Calculated properties

## BiSb (space group R3m), (11-20) surface plane, film 8.8 angstroms in thickness
hybrid DFT (HSE06) results
calculated band gap: 0.32 eV

## wurtzite HgTe, (10-10) surface plane, film 4.0 angstroms in thickness
HSE03 results
calculated band gap: 1.44 eV
measured: bulk HgTe (F-43m): band gap = 0 eV (a semimetal, at an unstated temperature)

## Ta2Nb2CN3 (space group P3m1), neutral vacant N site (Va(N)) (site 1 of 3), 32-atom cell, μ_i = μ_i(pure element)
DFT (PBE) results
formation energy: 2.89 eV

## BaNiS2 (space group P4/nmm), (100) surface, 4.4 Å film
DFT (PBE) results
mean distance to the nearest neighbour: 2.415 Å
distance between the film's outermost nuclei: 2.252 Å
shortest distance between two atoms: 2.218 Å

## TiNiGe (space group Pnma), (100) surface, 12.4 Å film
revTPSS results
work function: 2.81 eV

## Pt2Si3 (space group P63/mmc), (0001) surface plane, film 18.1 angstroms in thickness
DFT (PBE) results
mean distance to the nearest neighbour: 2.460 Å
distance between the film's outermost nuclei: 16.15 Å
shortest distance between two atoms: 2.367 Å

## TaVNbTe6 (space group Cm)
r²SCAN+rVV10 results
density of states within about 0.4 eV of the Fermi level: 0.404 states/eV per atom

## Au (space group Fm-3m), (111) surface plane, film 21.2 angstroms in thickness
PBEsol+D3 results
density of states within about 0.2 eV of the Fermi level: 0.249 states/eV per atom

## D022 VPd3 (space group I4/mmm), (100) surface, 3.8 Å film
PBE+rVV10L results
magnetic moment: 0.39 μB/atom

## CrB4 (space group Immm)
DFT (r2SCAN) results
remark: doubtful: it includes the strain energy of another functional's geometry
formation energy: -0.25 eV/atom

## TaNb (space group Pm-3m)
DFT (PBE) results
density of states within about 0.4 eV of the Fermi level: 1.373 states/eV per atom
energy of mixing from Ta and Nb in the Im-3m structure: -2.279 meV/atom

## Sc4CdPb (space group P-6m2)
CHGNet 0.3.0 (machine-learned potential) results
volume: 23.4 Å³/atom

## Ti7CrCN3 (space group C2)
GFN1-xTB (tight binding) results
elastic Debye temperature: 584.1 K

## La2Pt3Pd3 (space group P-4m2), neutral N interstitial, 32-atom cell, from the pure elements
DFT (LDA) results
formation energy: 1.50 eV

## cubic InN, (110) surface plane, film 8.9 angstroms in thickness
DFT (PBE) results
calculated band gap: 0.42 eV
measured: bulk InN (zincblende, F-43m): band gap = 0.61 eV (direct)

## LiGaGe (space group P63mc), (11-20) surface plane, film 10.5 angstroms in thickness
DFT (PBEsol) results
surface energy: 0.77 J/m2

## Ni2Cu (space group P-3m1), (11-20) surface plane, film 6.3 angstroms in thickness
DFT (LDA) results
density of states within about 0.2 eV of the Fermi level: 1.580 states/eV per atom
spin polarisation near the Fermi level: -72.86 %
largest spin moment on one atom: 0.701 μB

## LiOsO3 (space group R-3c), (11-20) surface, 7.6 Å film
DFT (PBE) results
work function: 5.26 eV

## BiSbSTe2 (space group C2/m), (010) surface plane, film 4.2 angstroms in thickness
DFT (LDA) results
remark: doubtful: it includes the strain energy of another functional's geometry
surface energy: 0.26 J/m2

## tetragonal BaO2 (space group I4/mmm), (110) surface, 10.7 Å film
DFT (r2SCAN) results
surface energy: 0.49 J/m2

## B2PN (space group P-4m2)
DFT (r2SCAN) results
energy of mixing from BN and BP in the F-43m structure: 564.0 meV/atom

## Sn3Ge2C3 (space group Cmm2)
PET-MAD-S 1.6 (machine-learned potential) results
formation energy: 0.75 eV/atom

## CaMg3 (space group Fm-3m), Au replacing Mg (Au(Mg)) (next to 8 Mg), 1 in every 24 substituted
DFT (PBEsol) results
density of states within about 0.4 eV of the Fermi level: 0.528 states/eV per atom

## wurtzite GaP (space group P63mc), (10-10) surface, 9.9 Å film
HSE06@PBE results
ionization potential: 5.62 eV
measured: GaP (F-43m): ionisation energy = 6.01 eV